According to DFT (r2SCAN), Sc4GeTe3 in Pm-3m (remark: doubtful) has a density of states within about 0.2 eV of the Fermi energy of 0.466 states/eV per atom.
At the DFT (r2SCAN) level, HfNb3Si2C6 in P3m1 shows an E_f of -0.07 eV per atom.
At the hybrid DFT (HSE06) level, O₅Ta₂ in C2/m, No. 12 (+0.8% uniaxial strain along [001]) shows a volume per atom of 18.1 Å³ per atom. Measurements on unstrained O5Ta2 (Pmmm) find a volume of 12.73 Å³/atom (diffraction).
According to hybrid DFT (HSE06), Mg₈SSe₇ in P3m1, No. 156 has a calculated electronic band gap of 3.73 eV.
According to DFT (LDA), F₅Pb₂Tl in I4/mmm, No. 139 has a harmonic average of the effective mass of holes over crystal directions of 0.882 mₑ, a G_VRH of 14.57 GPa, an aggregate Young's modulus Y (VRH) of 39.35 GPa, an elastic constant C11 of 114.7 GPa and an elastic constant C12 of 59.86 GPa.
According to HSE06@PBE, AuO₂Y in P6₃/mmc, No. 194 (-3% uniaxial strain along [11-20]) has a calculated electronic band gap of 3.19 eV.
According to rSCAN, AlN in Fm3̄m, No. 225 (-1% uniaxial strain along [110]) has a calculated electronic band gap of 5.40 eV. When unstrained AlN (P63mc) is measured, the band gap is 6.23 eV (300 K).
According to hybrid DFT (HSE06), Cu₃MoNi₃Ru in Aem2, No. 39 (remark: doubtful: it includes the strain energy of another functional's geometry) has an E − E(Pmm2 ordering) of -63.05 meV per atom.
According to hybrid DFT (HSE06), AgCdNaSSe in P3m1, No. 156 (+3% uniaxial strain along [1-100]) has a calculated electronic band gap of 0.64 eV.
At the DFT (r2SCAN) level, AlCCr₂ in R3m, No. 160 shows a density of states within about 0.2 eV of the Fermi energy of 0.756 states/eV per atom, a mean Fermi velocity ⟨vF⟩ of 2.753 10⁵ m/s, a G_VRH of 146.3 GPa, an aggregate Young's modulus Y (VRH) of 354.1 GPa, an elastic constant C11 of 402.8 GPa and an elastic constant C12 of 93.02 GPa. In the lab, AlCCr2 (P63/mmc) shows a shear modulus of 116 GPa (sample of density 5.1 g/cm3). In the lab, AlCCr2 (phase not stated) shows a Young's modulus of 288 GPa (polycrystal, 298 K, hot-pressed, dense, possible trace Cr7C3).
According to MACE-MPA-0 (machine-learned potential), C₂SiV in P3m1, No. 156 (-0.5% uniaxial strain along [11-20]) has a total energy per atom referenced to zero strain of 0.199 meV per atom and a uniaxial stress (+ tensile, − compressive) of -1.148 GPa.
At the DFT (r2SCAN) level, SbNiF6 in R-3 shows a volume per atom of 13.8 Å³ per atom.
According to HSE06+D3(BJ), HfSn₂Te₆ in C2/m, No. 12 (-0.5% uniaxial strain along [001]) has a calculated electronic band gap of 0.00 eV.
At the PET-OMat-S (machine-learned potential) level, CoFe₃MnNi in P4mm, No. 99 shows a volume per atom of 11.4 Å³ per atom.
At the hybrid DFT (HSE06) level, a sheet of Nb2S3Te (+1.6% uniaxial strain along a shortest lattice vector, other dimensions held) shows a calculated electronic band gap of 0.00 eV.
At the DFT (r2SCAN) level, Fe6NO in R-3 shows a net magnetization of 2.19 μB/atom.
According to hybrid DFT (HSE06), Mo₂P₃ in C2/m, No. 12 has a calculated electronic band gap of 0.00 eV.
At the DFT (PBEsol) level, ZrPt4Au4 in I4/mmm (+1.5% shear strain between [100] and [001]) shows a calculated electronic band gap of 0.00 eV.
According to optB88-vdW, Sb₃Se₄ in P6₃/m, No. 176 (remark: doubtful: it includes the strain energy of another functional's geometry) has an E_f of -0.09 eV per atom.
At the hybrid DFT (HSE06) level, AlCa₂NbO₆ in Fm3̄m, No. 225 shows a calculated electronic band gap of 4.61 eV.
According to DFT (LDA), FeSi2 in Fm-3m (+4.5% shear strain between [110] and [001]) has a density of states within about 0.2 eV of the Fermi energy of 0.828 states/eV per atom and a mean Fermi velocity ⟨vF⟩ of 4.120 10⁵ m/s.
At the DD-r2SCANH level, O₂Rb₅RhS in P4/mmm, No. 123 shows a net magnetization of 0.22 μB/atom.
At the DFT (LDA) level, Bi₃GaSnZn in Imm2, No. 44 shows an E_f of 0.17 eV per atom.
At the PET-OMat-S (machine-learned potential) level, PtSc₃ in Cmcm, No. 63 (remark: without LO-TO splitting) shows a highest phonon wavenumber at q = 0 (without LO–TO splitting) of 229 1/cm.
At the mBEEF level, C8H4Cr2Se8P2 in Cmce shows a harmonic average of the effective mass of holes over crystal directions of 0.887 mₑ.
According to hybrid DFT (HSE06), Cl₆SiSr in Fm3̄m, No. 225 (on the lattice of BaSiCl6) has a calculated minimum direct band gap of 3.806 eV.
At the DFT (r2SCAN) level, AuCaGa₆ in P4/mmm, No. 123 (+3% biaxial strain in the (001) plane) (remark: doubtful) shows a maximum first-shell bond length around calcium of 3.435 angstrom.
At the r2SCAN+rVV10 level, Ge₂SeTe in P4/mmm, No. 123 (-1% uniaxial strain along [110]) shows a strain averaged over the two transverse directions of -0.009 %.
At the PET-OMat-S (machine-learned potential) level, In2Tl2Al3Sb7 in R3m shows a lowest q = 0 optical phonon frequency ν_opt (minus sign if imaginary) of 15.91 1/cm.
According to DFT (r2SCAN), CoGe₂In₃Sc₃ in P6̄2m, No. 189 has an E_f of -0.54 eV per atom.
At the hybrid DFT (HSE06) level, BaCuP₂Sr in Cmc2₁, No. 36 shows a calculated electronic band gap of 0.00 eV.
According to hybrid DFT (HSE06), Br₂Li₄O in I4/mmm, No. 139 (+1% biaxial strain in the (110) plane) has a calculated minimum direct band gap of 6.113 eV and a harmonic average of the effective mass of holes over crystal directions of 2.261 mₑ.